| Crystal | Symmetry | Method | Result | observed |
|---|---|---|---|---|
| Cr4WMo | Pmma | PBEsol | formation energy 0.1 eV/atom | - |
| WGe4C5 | R3m | PET-OMAD-S (machine-learned potential) | bulk modulus 189 GPa | - |
| Co2ZrAs2 | P-3m1 | HSE06 | density of states within about 0.2 eV of the Fermi level 0.397 states/eV per atom | - |
| AgSnBi | P-43m | r2SCAN | formation energy 0.1 eV/atom | - |
| AgLiC2N2 | R-3m | PBEsol | mean electron effective mass 0.42 m_e | - |
| ZnBaO2 | P3121 | PBEsol | volume 17 Å³/atom | volume 16.84 Å³/atom (diffraction) |
| NpOs2Si2 | I4/mmm | r2SCAN | net magnetic moment 0.7 μB/atom | - |
| PbBeNa2P2 | P3m1 | WC | calculated band gap 0.4 eV | - |